{"formula": "orthorhombic CaSnO₃", "xc": "vdW-DF-cx", "enthalpy of formation [eV/atom]": -2.40}
{"formula": "double perovskite Ba2MgWO6", "sg": "Fm-3m", "xc": "revPBE", "remark": "the highest polar mode's", "TO(Γ) frequency [cm⁻¹]": 554}
{"formula": "C15 HfCo₂", "observed": "volume = 13.68 Å³/atom (diffraction)", "xc": "B3LYP", "atomic volume [Å^3/atom]": 15.1}
{"formula": "Sr₂SnSe₅", "sg": "No. 18", "observed": "volume = 26.99 Å³/atom (293 K, diffraction)", "xc": "revPBE", "atomic volume [Å^3/atom]": 29.2}
{"formula": "CrS", "sg": "C2/c", "observed": "ordered moment = 3.4 μB (for Cr, 77 K)", "xc": "r2SCAN+D3", "remark": "D3 may have made this false", "spin moment of chromium [Bohr magnetons]": 3.28}
{"formula": "cubic perovskite CaZrO₃", "observed": "a = 4.02 Å (diffraction)", "xc": "SCAN", "lattice constant a [Å]": 4.109}
{"formula": "rhombohedral B₄C", "case": "based on the r2SCAN crystal structure", "observed": "band gap = 2.1 eV (rhombohedral, 298 K, listed as direct)", "xc": "HISS", "calculated direct gap E_g^dir [eV]": 3.01}
{"formula": "cubic RbBH₄", "sg": "No. 216", "observed": "RbBH4 (Fm-3m): formation enthalpy = -56.6 kcal/mol (298 K)", "xc": "HSE06+D3", "enthalpy of formation [eV/atom]": -0.45}
{"formula": "antifluorite Na₂S", "sg": "No. 225", "observed": "a = 6.526 Å (antifluorite)", "xc": "r2SCAN+D3", "lattice constant a [Å]": 6.452}
{"formula": "D023 ZrAl₃", "observed": "volume = 17.34 Å³/atom (diffraction)", "xc": "HSEsol", "atomic volume [Å^3/atom]": 16.9}
{"formula": "gamma-CuI", "observed": "zone-centre TO phonon = 124 cm⁻¹ (zincblende)", "xc": "PET-OMAD, harmonic, on a structure that the potential relaxed and DFT didn't", "TO(Γ) frequency [cm⁻¹]": 144}
{"formula": "cubic BAs", "sg": "No. 216", "observed": "shear modulus = 128 GPa (zincblende, single crystal, averaged), Young's modulus = 388 GPa (cubic, single crystal), Poisson's ratio = 0.22 (cubic), C11 = 291 GPa (single crystal, 295 K, picosecond interferometry), C12 = 76 GPa (single crystal, 295 K, picosecond interferometry)", "xc": "revPBE", "aggregate shear modulus [GPa]": 123, "isotropic Young's modulus [GPa]": 279, "orientation-averaged Poisson's ratio": 0.132, "C11 [GPa]": 260, "C12 [GPa]": 59.6, "C13 [GPa]": 59.6}
{"formula": "cadmoindite (CdIn₂S₄)", "observed": "electronic permittivity = 6.5", "xc": "HSE06+D3", "optical dielectric constant": 6.03}
{"formula": "Li₃Al₂", "sg": "No. 166", "xc": "AM05", "enthalpy of formation [eV/atom]": -0.14}
{"formula": "ZnSe", "observed": "band gap = 2.82 eV", "xc": "PBE0", "calculated direct gap E_g^dir [eV]": 2.97}
{"formula": "SbSeI", "sg": "No. 62", "observed": "a = 8.708, b = 4.131, c = 10.422 Å (on the paper's own axes)", "xc": "HSE06 hybrid DFT", "lattice constant a [Å]": 9.128, "unit-cell parameter b [Å]": 4.158, "c-axis lattice parameter [Å]": 10.994}